Simulation summary

crystal	space group	method	result	expt.
Ho3GaC	No. 221	r²SCAN	formation enthalpy -0.62 eV per atom	-
SnAs	No. 216	r2SCAN+rVV10	formation enthalpy 0.18 eV per atom	-
KAuI2	No. 121	r2SCAN+rVV10	total magnetic moment per atom 0.00 μB per atom	-
BeAs2	No. 141	r²SCAN	formation enthalpy -0.22 eV per atom	-
SrHg3Bi	No. 8	r²SCAN	formation enthalpy -0.38 eV per atom	-
AuO	P42/mmc	r²SCAN	total magnetic moment per atom 0.00 μB per atom	-
half-Heusler HfCoSb	-	r²SCAN	mass density 10.93 g/cm^3; energy relative to competing phases -257 meV atom⁻¹; E_coh 5.25 eV per atom	-
RbK3S6	No. 8	r2SCAN+rVV10	calculated band gap Eg 1.59 eV	-
2H-CuScO2	-	HSE06	calculated band gap Eg 3.67 eV	CuScO2 (phase not stated): optical gap 3.3 eV
SrTh2N2F4	No. 139	r2SCAN+rVV10	mass density 7.62 g/cm^3; energy relative to competing phases 8 meV atom⁻¹; E_coh 6.65 eV per atom	-
RbNbO3	No. 160	at 0 K, r2SCAN	largest linear electro-optic coefficient at constant strain 25.83 pm/V; constant-strain EO figure of merit n³r in the most favorable direction 254.1 pm/V; maximum clamped n³r/ε (ε along the applied field) 14.75 pm/V	-
NaAlO2	Pna21	HSE06	calculated band gap Eg 5.68 eV	-
Ga2TeS2	I41md	r²SCAN	ε_elec from r2SCAN 6.02	-
K2Na6Ni3Ga4	C2/m	r2SCAN+rVV10	formation enthalpy -0.12 eV per atom	-
Sr2Zn2I	P63/mmc	PBEsol	ρph(300 K) along the most conductive axis 21.42 uOhm cm; electrical resistivity anisotropy ratio (max/min) 133.56; electron-phonon resistivity at 77 K in the Ziman approximation 6.29 uOhm cm; phonon-limited TCR at 300 K 0.35 % per K; τ_Drude(300 K) 13.9 fs; PBEsol plasma energy 3.32 eV	-
cotunnite-type SnCl2	-	HSE06	calculated minimum direct band gap 4.16 eV; calculated band gap in the presence of spin-orbit coupling 3.86 eV	band gap 3.9 eV (300 K, diffuse reflectance)
VFeSb	No. 216	r²SCAN	V/N 16.7 Å^3/atom	-
Rb2Cr3Se4	No. 8	HSE06	calculated band gap Eg 1.49 eV	-
Li2ZrF6	P-31m	HSE06	calculated minimum direct band gap 9.14 eV	-
Bi3IBr	No. 12	r2SCAN+rVV10, averaged at 300 K	avg. mh* 0.97 m₀	-
defect chalcopyrite CdGa2S4	No. 82	DD-RSH-CAM with spin-orbit coupling	calculated band gap Eg 3.92 eV	band gap 3.44 eV (single crystal, photoelectric measurements)
BaPt2Ge2	No. 129	r²SCAN	α_sol (flat surface) 39 %; −Re(ε)/Im(ε) at a wavelength of 532 nm 0.40; power reflection coefficient at 532 nm 55 %; daylight transmittance at a film thickness of 10 nm 38 %	-
KHfS2	R-3m	PBE	total magnetic moment per atom 0.00 μB per atom	-
Rb2CaBiI	No. 129	HSE06	calculated minimum direct band gap 1.87 eV	-